Simulation summary

Q: What does DFT (PBE) give for monoclinic rubidium hydroxide (RbOH) (P2₁/c)?
A: The formation energy is -1.3 eV per atom.
When RbOH (orthorhombic) is measured, the formation enthalpy is -413 kJ/mol (298 K).

Q: What does r2SCAN+rVV10 give for Cs2ScBr5 (P4/mmm)?
A: The volume is 39 Å³ per atom.

Q: What does DFT (r2SCAN) give for trigonal RhIrPt (P3m1)?
A: The density is 18.80 g/cm³, the energy above competing phases is 17 meV/atom, the cohesive energy is 6.10 eV/atom and the states at Fermi level is 1.26 per eV per atom.

Task: estimate the hybrid DFT (HSE06) result for TlNbO3 (R-3).
Answer: calculated band gap 3.3 eV

Q: What does hybrid DFT (HSE06) give for orthorhombic Tl₂SrO₄ (Pnma)?
A: The calculated band gap is 1.2 eV.

Task: estimate the DFT (r2SCAN) result for triclinic LuHf₂TaO₈ (P1).
Answer: net magnetic moment 0.0 μB per atom

Task: estimate the r2SCAN+U result for monoclinic AgCrF₃ (C2/c).
Answer: lead of parallel spins over the best other order -9 meV per magnetic atom

Q: What does DFT (r2SCAN) give for monoclinic CuMgF₄ (P2₁/c) (bands: r2scan)?
A: The width of the frontier d band is 0.38 eV, the strongest hopping in the frontier d bands is 0.032 eV, the dimensions in which the strong hoppings join the ions is 3 and the spread of the frontier d orbitals' levels is 0.00 eV.

Q: What does r2SCAN+U give for monoclinic Li₄NiFeO₆ (C2)?
A: The net magnetic moment is 0.0 μB per atom.

Q: What does DFT (PBE) give for bcc tellurium?
A: The formation energy is 0.3 eV per atom.
In the lab, Te (amorphous) shows a formation enthalpy of 2.7 kcal/mol (298 K, amorphous precipitate).

Task: estimate the DFT (PBE) result for orthorhombic In₂VI₄ (Pbam).
Answer: calculated least direct gap 0.59 eV

Task: estimate the DFT (r2SCAN) result for CrIrSi (Pnma).
Answer: calculated band gap 0.0 eV

Q: What does DFT (r2SCAN) give for orthorhombic CsAu₂F₇ (Ccce)?
A: The formation energy is -1.6 eV per atom.

Q: What does DFT (PBE) give for hexagonal yttrium(III) nitride (YN) (P6₃/mmc)?
A: The volume is 17 Å³ per atom.
Experimentally, YN (Fm-3m) has a volume of 14.65 Å³/atom (diffraction).

Q: What does DFT (PBE) give for trigonal KInSn₂S₆ (P-31m)?
A: The formation energy is -0.6 eV per atom.

Q: What does DFT (PBE) give for monoclinic dipotassium hexafluorozirconate (K₂ZrF₆) (C2/c)?
A: The net magnetic moment is 0.0 μB per atom.